Relaxed structures from a DFT study of GaAs (F-43m) with Sb on 1.56% of the As sites (3.4×10²⁰ cm⁻³); periodic array of neutral dopants, at the undoped r2SCAN lattice

They can include metastable forms, forms that only their symmetry keeps from distorting, and reference structures, such as a clean host or a free molecule. Many lattices were held, and may come from another functional.

A doped cell (63 As, 64 Ga and 1 Sb atoms), relaxed in r2SCAN on the undoped crystal's lattice:
128
Lattice="0 11.336 11.336 11.336 0 11.336 11.336 11.336 0" pbc="T T T"
Ga 5.669 5.667 0.001
As 1.441 1.417 1.393
As 4.251 4.252 1.416
As 7.084 7.085 1.416
As 9.919 9.895 1.393
Ga 2.836 0.002 2.836
Ga 5.668 2.835 2.832
Ga 2.847 5.681 2.835
Ga 8.5 5.668 2.832
Ga 5.655 8.489 2.835
Ga 11.334 8.5 2.836
As 4.254 1.417 4.251
As 1.441 4.275 4.251
As 7.085 4.251 4.251
As 4.251 7.085 4.256
As 9.919 7.082 4.251
As 7.061 9.895 4.251
As 12.777 9.895 4.251
Sb 9.919 12.753 4.251
Ga 2.836 2.832 5.666
Ga 8.502 2.834 5.668
Ga 5.669 5.666 5.669
Ga 11.337 5.668 5.669
Ga 2.832 8.503 5.669
Ga 8.504 8.5 5.666
Ga 11.411 11.261 5.743
Ga 17.004 11.334 5.669
As 7.085 1.417 7.085
As 4.251 4.251 7.085
As 9.919 4.251 7.085
As 1.417 7.085 7.085
As 7.085 7.085 7.085
As 12.754 7.085 7.086
As 4.251 9.919 7.085
As 9.919 9.895 7.109
As 15.587 9.918 7.086
As 7.061 12.753 7.109
As 12.777 12.753 7.109
As 9.919 15.611 7.109
Ga 5.669 2.835 8.5
Ga 11.337 2.835 8.502
Ga 2.834 5.668 8.502
Ga 8.501 5.666 8.5
Ga 14.169 5.667 8.501
Ga 0.001 8.503 8.5
Ga 5.668 8.502 8.502
Ga 11.335 8.489 8.515
Ga 17.005 8.503 8.501
Ga 2.833 11.335 8.5
Ga 8.504 11.338 8.504
Ga 14.183 11.337 8.515
Ga 19.836 11.334 8.502
Ga 5.655 14.169 8.515
Ga 11.334 14.168 8.504
Ga 8.503 17.017 8.515
As 9.919 1.417 9.916
As 7.085 4.251 9.919
As 12.754 4.252 9.919
As 4.251 7.085 9.919
As 9.914 7.085 9.919
As 15.587 7.085 9.919
As 1.417 9.919 9.919
As 7.085 9.919 9.919
As 12.754 9.918 9.919
As 18.42 9.918 9.919
As 4.251 12.748 9.919
As 9.919 12.753 9.922
As 15.587 12.758 9.919
As 7.084 15.588 9.919
As 12.753 15.587 9.919
As 9.924 18.421 9.919
Ga 11.334 0.002 11.334
Ga 8.504 2.832 11.334
Ga 5.668 5.668 11.336
Ga 11.335 5.681 11.323
Ga 2.834 8.502 11.336
Ga 8.501 8.503 11.337
Ga 14.169 8.503 11.337
Ga 5.669 11.335 11.337
Ga 11.337 11.334 11.336
Ga 16.991 11.337 11.323
Ga 2.847 14.169 11.323
Ga 8.5 14.171 11.336
Ga 14.168 14.171 11.337
Ga 11.337 17.002 11.337
Ga 8.503 19.825 11.323
As 9.919 4.275 12.729
As 18.397 12.753 12.729
As 7.085 7.085 12.753
As 12.754 7.085 12.752
As 4.251 9.919 12.753
As 9.919 9.919 12.753
As 15.587 9.918 12.752
As 7.085 12.753 12.753
As 12.753 12.753 12.753
As 9.919 15.587 12.753
As 15.587 15.587 12.753
As 12.753 18.421 12.753
Ga 11.411 2.909 14.095
Ga 19.763 11.261 14.095
Ga 8.504 5.67 14.172
Ga 5.669 8.503 14.169
Ga 11.337 8.502 14.168
Ga 8.502 11.336 14.17
Ga 14.17 11.334 14.168
Ga 11.336 14.17 14.17
Ga 17.002 14.168 14.172
Ga 14.168 17.002 14.169
As 9.919 7.088 15.587
As 7.085 9.919 15.587
As 12.753 9.919 15.587
As 9.919 12.753 15.587
As 15.584 12.753 15.587
As 12.753 15.587 15.587
As 18.397 15.611 15.587
As 15.587 18.421 15.582
Ga 11.334 5.67 17.002
Ga 11.336 11.336 17.004
Ga 17.002 11.338 17.002
Ga 14.17 14.171 17.005
Ga 16.991 17.017 17.003
Ga 14.183 19.825 17.003
Ga 19.836 19.837 17.005
Ga 19.763 14.245 17.079
As 9.919 9.919 18.421
As 12.753 12.753 18.421
As 15.587 15.588 18.422
As 18.42 18.421 18.422
